{"compound": "Al4CrHf", "space_group": "Pmma, orthorhombic", "system": "(001) facet, 19.7 Å slab", "method": "HSE06 hybrid DFT", "remark": "doubtful: it includes the strain energy of another functional's geometry", "surface energy per unit area [J/m²]": 0.8}
{"compound": "Sn2IrRhCa", "space_group": "P4/nmm, tetragonal", "system": "substitutional indium impurity at the tin site (InSn) (5-fold site), 25% In-doped", "method": "LAK", "average DOS within approximately ±0.4 eV of the Fermi level [states/eV per atom]": 0.451}
{"compound": "cubic RuSrO3", "space_group": "Pm-3m, cubic", "method": "WC", "remark": "doubtful", "mean atomic volume [A^3/atom]": 12, "measured": "RuSrO3 (Pnma): volume 12.08 Å³/atom (diffraction)"}
{"compound": "Sr2IrCdIn", "space_group": "Cm", "method": "DFT (PBEsol)", "average DOS within approximately ±0.4 eV of the Fermi level [states/eV per atom]": 0.618, "excess enthalpy over a mechanical mixture of C2/m Sr2IrCd2 and C2/m Sr2IrIn2 [meV per atom]": 5.941}
{"compound": "Rb2SiH5F", "space_group": "I4mm, tetragonal", "method": "DFT (PBEsol)", "directionally averaged hole effective mass (harmonic mean) [mₑ]": 1.384, "arithmetic mean of the Voigt and Reuss shear moduli [GPa]": 9.88, "aggregate Young's modulus Y (VRH) [GPa]": 25.24, "elastic tensor component C11 [GPa]": 36.11, "elastic tensor component C12 [GPa]": 12.64}
{"compound": "SbAuF6", "space_group": "P-1, triclinic", "system": "substitutional chlorine impurity at the fluorine site (ClF) (site 2 of 3), on 1 of 24 sublattice sites", "method": "DFT (PBEsol)", "mean distance between the dopant and its 2 nearest neighbours [Å]": 2.331, "ΔV/V (per-atom volumes) [%]": 2.259}
{"compound": "MnFe2CoNi8", "space_group": "P4/mmm", "system": "neutral Ni vacancy (site 1 of 3), 48-atom cell", "method": "r2SCAN meta-GGA", "largest local magnetic moment (spin contribution) [Bohr magnetons]": 3.617}
{"compound": "tavorite-type NiLiSO4F", "system": "neutral sulfur on the nickel site (SNi) (site 1 of 2), periodic cell with 32 atoms", "method": "RS-DDH", "computed largest eigenvalue gap in the neighborhood of the Fermi level [eV]": 4.200, "computed energy of the lowest unoccupied state relative to the highest occupied state [eV]": 4.200, "total spin magnetic moment of the cell [Bohr magnetons]": 0.000, "largest local magnetic moment (spin contribution) [Bohr magnetons]": 1.788}
{"compound": "Mg2SiO4", "space_group": "Cmc21, orthorhombic", "system": "substitutional rhodium impurity at the silicon site (RhSi), on 1 of 6 sublattice sites", "method": "MACE-MPA-0 (machine-learned potential)", "energy of substitution [eV]": 5.3}
{"compound": "Mo2TaTi", "space_group": "Cmcm, orthorhombic", "system": "(010) facet, 8.9 Å slab", "method": "HSE03", "remark": "doubtful: it includes the strain energy of another functional's geometry", "surface energy per unit area [J/m²]": 2.5}
{"compound": "La6Sn2NO", "space_group": "Fm-3m", "system": "C substituting for O, 1 in 4", "method": "DFT-LDA", "remark": "doubtful", "average DOS within approximately ±0.4 eV of the Fermi level [states/eV per atom]": 0.637}
{"compound": "NiZrSi", "space_group": "P4/nmm, tetragonal", "system": "(001) facet, 6.3 Å slab", "method": "DFT (PBEsol)", "surface energy per unit area [J/m²]": 1.9}
{"compound": "MgYSn2", "space_group": "I4/mmm", "system": "(100) surface, 9.0 Å film", "method": "r2SCAN meta-GGA", "average nearest-neighbor distance [Å]": 3.197, "separation of the film's two opposite outermost atomic planes [Å]": 7.000, "minimum interatomic distance [Å]": 3.154}
{"compound": "Ag2ScY3", "space_group": "P4/mmm, tetragonal", "system": "(101) facet, 13.6 Å slab", "method": "rMS-RPBEl", "computed bandgap energy [eV]": 0.0}
{"compound": "La8Sb2SeS5", "space_group": "Fmmm, orthorhombic", "method": "PET-MAD-S 1.6 (machine-learned potential)", "formation energy [eV/atom]": -2.1}
{"compound": "CrMoW2C3N", "space_group": "P1, triclinic", "method": "r2SCAN meta-GGA", "remark": "doubtful: the cells may be in different spin or electronic states, so their differences needn't come from the stated change", "average DOS within approximately ±0.4 eV of the Fermi level [states/eV per atom]": 0.265, "excess enthalpy over a mechanical mixture of P-62m W2MoCrN4 and P-62m W2MoCrC4 [meV per atom]": -39.74}
{"compound": "ScYSe2", "space_group": "P-3m1, trigonal", "system": "(10-10) facet, 9.9 Å slab", "method": "HSE06 hybrid DFT", "computed bandgap energy [eV]": 0.0}
{"compound": "Tl3Sr", "system": "(111) film, around 8 Å in thickness", "method": "HSEsol", "computed bandgap energy [eV]": 0.0}
{"compound": "SnGeTe3", "space_group": "P-31m, trigonal", "method": "DFT-LDA", "average DOS within approximately ±0.4 eV of the Fermi level [states/eV per atom]": 0.349}
{"compound": "SnBi2O5", "space_group": "Cmc21, orthorhombic", "method": "GW (G0W0 from HSE06)", "optical absorption threshold at 10 per micron [eV]": 4.587, "optical reflectivity at a wavelength of 589 nm [%]": 13.81, "real part of the complex refractive index at 589 nm": 2.183, "k (589 nm)": 0.000, "real part of the complex refractive index at 193 nm": 2.484, "k (193 nm)": 1.183}
{"compound": "P2WO8", "space_group": "P-3m1, trigonal", "method": "HSE06 hybrid DFT", "computed bandgap energy [eV]": 3.1}
{"compound": "Co2CsSe2", "space_group": "I4/mmm, tetragonal", "system": "substitutional zinc impurity at the cobalt site (ZnCo), 25% Zn-doped", "method": "r2SCAN meta-GGA", "remark": "doubtful", "ΔV/V (per-atom volumes) [%]": 2.602}
{"compound": "Al5Ga3As8", "space_group": "Pm, monoclinic", "system": "substitutional cadmium impurity at the aluminum site (CdAl) (site 2 of 5), on 1 of 10 sublattice sites", "method": "r2SCAN meta-GGA", "lattice constant a [Å]": 8.075, "cell parameter along the b axis [Å]": 4.001, "cell parameter along the c axis [Å]": 11.45, "mean distance between the dopant and its 4 nearest neighbours [Å]": 2.606, "ΔV/V (per-atom volumes) [%]": 1.226}
{"compound": "Pt3Pd2", "space_group": "I4/mmm", "system": "(110) surface, 3.9 Å film", "method": "r2SCAN+SOC", "work function φ [eV]": 5.5}
{"compound": "Pt2FeZr5", "space_group": "Pbam, orthorhombic", "system": "(100) facet, 3.6 Å slab", "method": "DFT-LDA", "remark": "doubtful: it includes the strain energy of another functional's geometry", "surface energy per unit area [J/m²]": 1.9}
{"compound": "CrCoAs2", "space_group": "Pmn21, orthorhombic", "system": "(100) facet, 3.5 Å slab", "method": "DFT-LDA", "average DOS within approximately ±0.4 eV of the Fermi level [states/eV per atom]": 1.150, "degree of spin polarisation around EF [%]": 1.86, "largest local magnetic moment (spin contribution) [Bohr magnetons]": 1.999}
{"compound": "HgNa2Br4", "space_group": "Cmmm, orthorhombic", "system": "neutral mercury on the sodium site (HgNa), 28-atom supercell, elemental reference states", "method": "r2SCAN+D3(BJ)-ATM", "defect formation energy [eV]": 3.8}
{"compound": "alpha-GeTe", "space_group": "R3m, rhombohedral", "system": "substitutional cobalt impurity at the germanium site (CoGe), on 1 of 16 sublattice sites", "method": "HSE06 hybrid DFT", "remark": "doubtful: the moment doesn't fit the electron count, so bands are partly filled on this k-mesh", "computed largest eigenvalue gap in the neighborhood of the Fermi level [eV]": 0.738, "computed energy of the lowest unoccupied state relative to the highest occupied state [eV]": 0.000, "total spin magnetic moment of the cell [Bohr magnetons]": 1.751, "largest local magnetic moment (spin contribution) [Bohr magnetons]": 1.882, "measured": "undoped GeTe (distorted rock salt, R3m): band gap 0.6 eV"}
{"compound": "GaAlW2Se8", "space_group": "Cm, monoclinic", "method": "DFT (PBEsol)", "arithmetic mean of the Voigt and Reuss shear moduli [GPa]": 33.58, "aggregate Young's modulus Y (VRH) [GPa]": 86.08, "highest Gamma-point phonon wavenumber of the calculated cell [1/cm]": 333.9, "excess enthalpy over a mechanical mixture of C2/m WAlSe4 and C2/m WGaSe4 [meV per atom]": 1.003, "Poisson's ratio from the Hill-averaged bulk and shear moduli": 0.282, "isotropic aggregate VP [km s⁻¹]": 3.903}
{"compound": "Hg2CdSTe2", "space_group": "Imm2, orthorhombic", "method": "DFT-LDA", "remark": "doubtful: it includes the strain energy of another functional's geometry", "formation energy [eV/atom]": -0.2}
{"compound": "Pd2InO4", "space_group": "C2/c", "method": "DFT (PBEsol)", "average DOS within approximately ±0.4 eV of the Fermi level [states/eV per atom]": 0.357}
{"compound": "Al2Cs2P2S", "space_group": "C2/m, monoclinic", "system": "(010) facet, 7.9 Å slab", "method": "r2SCAN meta-GGA", "surface energy per unit area [J/m²]": 0.4}